First-principles data

PBE+D3(BJ) gives an ultrathin sheet of 12R-lead(II) iodide (1 layer thick) a calculated band gap of 2.61 eV. In experiments on PbI2 (P63mc), the optical gap is 2.58 eV (nanostructure, 3 layers, 3 nm, 4 K, exciton photoluminescence peak wavelength).
DFT (PBEsol) predicts that the (100) facet of Ga3PBi2 [Imm2, No. 44] (8.5 Å thick film) has a calculated band gap of 0.55 eV.
HSE06@PBE predicts that the (100) facet of MgZnO2 [Pmn21, No. 31] (6.5 Å thick film) has a calculated band gap of 3.99 eV. As measured, Mg0.5Zn0.5O (alloy) has a band gap of 4.5 eV (film).
HSEsol gives TiSn2Si3O12 [P2, No. 3] a calculated band gap of 5.14 eV.
hybrid DFT (HSE06) predicts that an ultrathin sheet of VCrP2Se8 [C2, No. 5] (2L) has a calculated band gap of 1.16 eV.
HSE06@PBE predicts that the (11-20) surface of HgMg3S2Se2 [P3m1] (6.2 Å film) has a calculated band gap of 3.00 eV.
DFT (PBE) predicts that the (110) facet of rock-salt indium nitride [Fm-3m, No. 225] (8.3 Å thick film) has a calculated band gap of 0.00 eV. In the lab, bulk InN (P63mc) shows a band gap of 0.68 eV (300 K, direct).
DFT (PBE) gives the (001) facet of HfZr2N3 [I4/mmm, No. 139] (6.8 Å thick film) a calculated band gap of 0.00 eV.
HSE06@PBE predicts that an ultrathin sheet of gamma-indium monoselenide [R3m, No. 160] (1 layer thick) has a calculated band gap of 2.31 eV. Measurements on InSe (R3m) find a band gap of 1.48 eV (nanostructure, 5 layers, 300 K, Photoluminescence).
hybrid DFT (HSE06) gives the (11-20) facet of PbSnSSe [R3m, No. 160] (8.5 Å thick film) a calculated band gap of 1.59 eV.
HSE06@PBE predicts that AlIn7O12 [P1, No. 1] has a calculated band gap of 2.71 eV.
DFT-LDA predicts that LiNbO3 [C2/c] has a calculated band gap of 3.53 eV. Measurements on LiNbO3 (R3c) find an optical gap of 3.7 eV (single crystal).
DFT (PBEsol) gives the (010) facet of aluminum niobate [Pbcn, No. 60] (16.9 Å thick film) a calculated band gap of 2.68 eV.
DFT-LDA gives the (11-20) facet of copper indium sulfide [P63/mmc, No. 194] (7.9 Å thick film) a calculated band gap of 1.43 eV. Measurements on bulk CuInS2 (chalcopyrite, I-42d) find a band gap of 1.5 eV.
revTPSS gives an ultrathin sheet of PbSnO2 [Pmma, No. 51] (1 layer thick) a calculated band gap of 2.68 eV.
HSE06@PBE gives an ultrathin sheet of Sn2S3Se [C2/m, No. 12] (1 layer thick) a calculated band gap of 1.87 eV.